DFT results

compound	symmetry	case	functional	remark	result	experiment
MgTiN2	R-3m	+2% biaxial strain in the (0001) plane	HSE06	-	strain normal to the (0001) plane -0.659 %	-
trigonal Mg2CdO3	No. 164	external pressure of 2 GPa	LDA	-	volume 10.1 Å³ per atom	-
orthorhombic BaSrCaFeO5	No. 44	external pressure of 2 GPa	HSE06	doubtful	magnetic moment 0.36 μB per atom	-
rhombohedral ordered Mg0.5Hg0.5Se0.75Te0.25	No. 160	constrained to the Cd2Hg2Se3Te lattice	r²SCAN	-	calculated smallest direct gap 0.326 eV	-
tetragonal AlSF	No. 129	-	GGA-PBEsol	-	volume 13.3 Å³ per atom	-
pseudobrookite magnesium dititanate	-	-	GGA-PBEsol	-	formation energy -3.08 eV per atom	formation enthalpy -2509 kJ/mol (298 K, NIST-JANAF thermochemical tables)
cubic Rb3AlH6	No. 225	-	TASK	-	hole mass (harmonic mean over directions) 1.939 m_e	-
tetragonal CaLa2GeN	No. 123	-	GGA-PBEsol	-	formation energy -0.96 eV per atom	-
zinc-blende magnesium selenide	-	(110)-plane biaxial strain: +1%	GGA-PBEsol	-	energy relative to the unstrained cell 1.183 meV/atom; mean in-plane stress, positive in tension 0.751 GPa	-
orthorhombic Sr2ZnSi	No. 38	-	GGA-PBEsol	-	Poisson's ratio (Hill average) 0.235; longitudinal speed of sound in a polycrystal 4.084 km/s; transverse speed of sound in a polycrystal 2.404 km/s; elastic Debye temperature 259.3 K	-
cubic Mn2FeGa	-	(001)-plane biaxial strain: -1%	r²SCAN	-	volume 12.4 Å³ per atom	-
rhombohedral Ba3SrO3	No. 160	-	MACE-MPA-0+D3(BJ) (machine-learned potential)	-	transverse speed of sound in a polycrystal 1.471 km/s; elastic Debye temperature 157.8 K	-